crystal; symmetry; system; functional; K_0 [GPa]; measured
ordered Mg₀.₅Zn₀.₅Ge₂O₅; Amm2, no. 38; -; rigid-ion Morse (force field); 187; -
FeMg₃S₈ (iron magnesium sulfide); R3̄, no. 148; -; PET-OMat-S (machine-learned potential); 79; -
Mg3SeTe2; P3m1; -; PBE; 37; -
NaLi₂F₃ (sodium lithium fluoride); Immm, no. 71; -; PBEsol; 60; -
ordered Ta₀.₅Nb₀.₅C; P6̄, no. 174; -; PET-OMAD-S (machine-learned potential); 266; -
HfMoN₂ (hafnium molybdenum nitride); P3̄m1, no. 164; -; PET-OMat-S (machine-learned potential); 274; -
hexagonal H₄NF; -; -; PET-MAD-S 1.6 (machine-learned potential); 32; -
α-tin; -; -; SCAN; 42; bulk modulus = 43 GPa (diamond cubic (alpha))
CsCl-type ruthenium monosilicide; -; using the RuAl cell parameters; PBEsol; 200; -
Co-Cu compound CoCu₂; Fm3̄m, no. 225; -; PET-OMat-S (machine-learned potential); 108; -
Cd2Be3S4Te; R3m; -; PET-OMat-S (machine-learned potential); 59; -
ordered In₀.₅Ga₀.₅As; Amm2, no. 38; -; r²SCAN+rVV10; 66; -